DFT results

According to r2SCAN+rVV10, tungsten dioxydifluoride (P2₁2₁2₁) has a formation energy of -2.54 eV/atom. According to PBE, NiMnF₆ (Fm3̄m) has a formation energy of -2.09 eV/atom. According to r²SCAN, Pb₂SnF₆ (Pm) has a formation energy of -2.46 eV/atom. According to PBE, γ-pentaniobium trisilicide has a formation energy of -0.59 eV/atom. Experiment gives Nb5Si3 (I4/mcm) a formation enthalpy of -108 kcal/mol (298 K). At the r²SCAN level, LiMo3S3 (P63/m) shows a formation energy of -0.83 eV/atom. According to HSE06, La₂CoCrO₆ (P2₁/c) has a formation energy of -2.75 eV/atom. According to r2SCAN+U, uranyl dichloride (C2/m) has a formation energy of -2.50 eV/atom. As measured, UO2Cl2 (Pnma) has a formation enthalpy of -301.9 kcal/mol (298 K, solution calorimetry). At the r²SCAN level, Cs₃As₃P₄ (Cm) shows a formation energy of -0.48 eV/atom. At the r²SCAN level, CeAgSb₂ (P4/nmm) shows a formation energy of -0.79 eV/atom. According to r²SCAN, NaLaGe (Pnma) has a formation energy of -0.58 eV/atom. At the r²SCAN level, K₃Mg₄Se₄Br₃ (Pmc2₁) shows a formation energy of -1.66 eV/atom. According to HSEsol, strontium diiodide (Pbca) has a formation energy of -1.89 eV/atom. Experiment gives SrI2 (Pbca) a formation enthalpy of -562 kJ/mol (quoted from a thermochemical compilation). At the PBE level, Pd3In7 (Im-3m) shows a formation energy of -0.39 eV/atom. When it is measured, the formation enthalpy is -430 kJ/mol (300 K, high-temperature direct drop calorimetry). At the r²SCAN level, LiMn₆ZnC₂ (Imm2) shows a formation energy of -0.05 eV/atom. At the r²SCAN level, RbBaAgC4 (I4mm) shows a formation energy of 0.21 eV/atom. According to r²SCAN, skutterudite Co2Ge3Te3 (R-3) has a formation energy of -0.15 eV/atom. At the r2SCAN+rVV10 level, Cs₅Bi₃B₂S₁₀ (P2/m) shows a formation energy of -0.95 eV/atom. According to r2SCAN+rVV10, FrSb₃F₁₀ (Cm) has a formation energy of -2.60 eV/atom. According to PBE, NaVN2 (Pna21) has a formation energy of -0.73 eV/atom. At the r²SCAN level, Y₁₂Co₆Pb (Im3̄) shows a formation energy of -0.18 eV/atom. According to r²SCAN, K₂Cu₂NiO₄ (C2/m) has a formation energy of -1.10 eV/atom. According to r²SCAN, RbGa₃ (I4̄m2) has a formation energy of -0.23 eV/atom. According to r²SCAN, silver chromium disulfide (R3̄m) has a formation energy of -0.74 eV/atom. According to r²SCAN, Eu₄Be₃Ge₃F₂ (R3m) has a formation energy of -1.42 eV/atom. At the PBEsol level, ZrPd2Zn (P63/mmc) shows a formation energy of -0.66 eV/atom. At the r2SCAN+U+rVV10 level, KCoO2 (I-42d) shows a formation energy of -1.40 eV/atom. According to r2SCAN+U, NiMn₂OsO₆ (P1) has a formation energy of -1.57 eV/atom. According to r²SCAN, sodium perchlorate (F4̄3m) has a formation energy of -0.58 eV/atom. When NaClO4 (orthorhombic, Cmcm) is measured, the formation enthalpy is -377.8 kJ/mol (298 K). According to r²SCAN, LuZrTaO₆ (Pmn2₁) has a formation energy of -3.51 eV/atom. At the r²SCAN level, NaSeO₃ (P2₁/m) shows a formation energy of -1.21 eV/atom. According to r2SCAN+rVV10, BiIrS (P2₁3) has a formation energy of -0.36 eV/atom. At the r²SCAN level, EuMgHF₃ (Cmc2₁) shows a formation energy of -3.06 eV/atom.